First-principles data

| Compound | Symmetry | Functional | Result | measured |
|---|---|---|---|---|
| Ca₃O₈V₂ | C2/m | HSE06 | calculated minimum direct energy gap 5.25 eV | Ca3O8V2 (R3c): optical gap 3.55 eV (powder, UV-vis diffuse reflectance onset) |
| Al₅CuTe₈ | P4̄2m | HSE06 | calculated minimum direct energy gap 1.74 eV | - |
| Sb₂Se₃ | Pnma | HSE06+D3 | calculated minimum direct energy gap 1.36 eV; calculated band gap with SOC 1.23 eV; crystal density 6.22 g/cc; energy relative to competing phases -53 meV per atom | smallest direct gap 1.22 eV, band gap 1.2 eV (orthorhombic, 0 K, approximate), density 5.81 g/cm³ (orthorhombic) |
| As₂CaMgZn | P3m1 | HSE06 | calculated minimum direct energy gap 1.60 eV | - |
| CdHg₂SeTe₂ | Cmc2₁ | r2SCANh | calculated minimum direct energy gap 0.50 eV; crystal density 7.12 g/cc; energy relative to competing phases 36 meV per atom | - |
| ilmenite NaSbO3 | R-3 | r2SCAN | calculated minimum direct energy gap 3.78 eV | band gap 3.6 eV (ilmenite) |
| AuPSi | R3m | r2SCAN+rVV10 | calculated minimum direct energy gap 1.20 eV | - |
| LiS₂Si | P2/m | HSE06 | calculated minimum direct energy gap 2.95 eV; crystal density 2.18 g/cc; energy relative to competing phases 46 meV per atom | - |